Simulation summary

According to r2SCAN, Sr₂GaAlS₅ (Cmc2₁) has a G-modulus of 28.2 GPa, an E of 71.8 GPa, a Poisson's coefficient ν of 0.27, a theoretical density of 3.59 g/cm³, a bulk modulus under hydrostatic loading of 51.3 GPa and a universal anisotropy factor AU of 0.99. At the r²SCAN+rVV10 level, rocksalt lanthanum monoselenide shows a G-modulus of 34.0 GPa, an E of 88.9 GPa, a Poisson's coefficient ν of 0.31, a theoretical density of 6.44 g/cm³, a bulk modulus under hydrostatic loading of 76.2 GPa and a universal anisotropy factor AU of 3.9. Experiment gives LaSe (Fm-3m) a bulk modulus of 74 GPa. At the r2SCAN level, Mn₅CuAl₆ (Cmmm) shows a G-modulus of 75.3 GPa, an E of 181 GPa, a Poisson's coefficient ν of 0.20, a theoretical density of 5.03 g/cm³, a bulk modulus under hydrostatic loading of 101 GPa and a universal anisotropy factor AU of 1.5. At the r2SCAN level, Mg₄Pt₇Ga₆ (Im3̄m) shows a G-modulus of 48.8 GPa, an E of 131 GPa, a Poisson's coefficient ν of 0.35, a theoretical density of 11.4 g/cm³, a bulk modulus under hydrostatic loading of 143 GPa and a universal anisotropy factor AU of 0.05. At the r2SCAN level, La₂PtAuAl₆ (P4mm) shows a G-modulus of 51.1 GPa, an E of 130 GPa, a Poisson's coefficient ν of 0.27, a theoretical density of 6.69 g/cm³, a bulk modulus under hydrostatic loading of 94.3 GPa and a universal anisotropy factor AU of 0.11. At the r2SCAN level, Hf₇As₄ (C2/m) shows a G-modulus of 75.8 GPa, an E of 194 GPa, a Poisson's coefficient ν of 0.28, a theoretical density of 12.2 g/cm³, a bulk modulus under hydrostatic loading of 145 GPa and a universal anisotropy factor AU of 0.62. According to r2SCAN, LiRhSnO₄ (Imma) has a G-modulus of 61.4 GPa, an E of 157 GPa, a Poisson's coefficient ν of 0.28, a theoretical density of 5.93 g/cm³, a bulk modulus under hydrostatic loading of 117 GPa and a universal anisotropy factor AU of 0.18. According to r2SCAN, PtN2 (Pa-3) has a G-modulus of 205 GPa, an E of 506 GPa, a Poisson's coefficient ν of 0.24, a theoretical density of 13.2 g/cm³, a bulk modulus under hydrostatic loading of 321 GPa and a universal anisotropy factor AU of 0.87. When it is measured, the bulk modulus is 354 GPa (X-ray equation of state). According to r2SCAN, Ge₇Si₂₅ (P1) has a G-modulus of 66.4 GPa, an E of 160 GPa, a Poisson's coefficient ν of 0.21, a theoretical density of 3.04 g/cm³, a bulk modulus under hydrostatic loading of 91.5 GPa and a universal anisotropy factor AU of 0.24. At the r2SCAN level, Dy₃NSe₃ (Pnma) shows a G-modulus of 32.4 GPa, an E of 83.4 GPa, a Poisson's coefficient ν of 0.29, a theoretical density of 7.58 g/cm³, a bulk modulus under hydrostatic loading of 64.8 GPa and a universal anisotropy factor AU of 0.72. According to r2SCAN, Mg₄PdAu₂ (R3̄m) has a G-modulus of 35.4 GPa, an E of 92.4 GPa, a Poisson's coefficient ν of 0.30, a theoretical density of 7.63 g/cm³, a bulk modulus under hydrostatic loading of 78.6 GPa and a universal anisotropy factor AU of 0.04. At the r2SCAN level, Sc₆ZnSb₂ (P6̄2m) shows a G-modulus of 42.2 GPa, an E of 106 GPa, a Poisson's coefficient ν of 0.26, a theoretical density of 4.67 g/cm³, a bulk modulus under hydrostatic loading of 71.7 GPa and a universal anisotropy factor AU of 0.22. According to r²SCAN+rVV10, MnTiTe₃ (R3̄) has a G-modulus of 25.3 GPa, an E of 64.7 GPa, a Poisson's coefficient ν of 0.28, a theoretical density of 6.12 g/cm³, a bulk modulus under hydrostatic loading of 49.3 GPa and a universal anisotropy factor AU of 0.31. At the r2SCAN level, BaSi₆ON₈ (Imm2) shows a G-modulus of 110 GPa, an E of 273 GPa, a Poisson's coefficient ν of 0.25, a theoretical density of 3.77 g/cm³, a bulk modulus under hydrostatic loading of 178 GPa and a universal anisotropy factor AU of 0.39. According to r2SCAN, La2Mg16Zn (R3m) has a G-modulus of 31.5 GPa, an E of 75.0 GPa, a Poisson's coefficient ν of 0.19, a theoretical density of 2.64 g/cm³, a bulk modulus under hydrostatic loading of 40.7 GPa and a universal anisotropy factor AU of 0.06. At the r2SCAN level, FeSi₄P₄ (P1) shows a G-modulus of 100 GPa, an E of 235 GPa, a Poisson's coefficient ν of 0.17, a theoretical density of 3.39 g/cm³, a bulk modulus under hydrostatic loading of 120 GPa and a universal anisotropy factor AU of 0.37.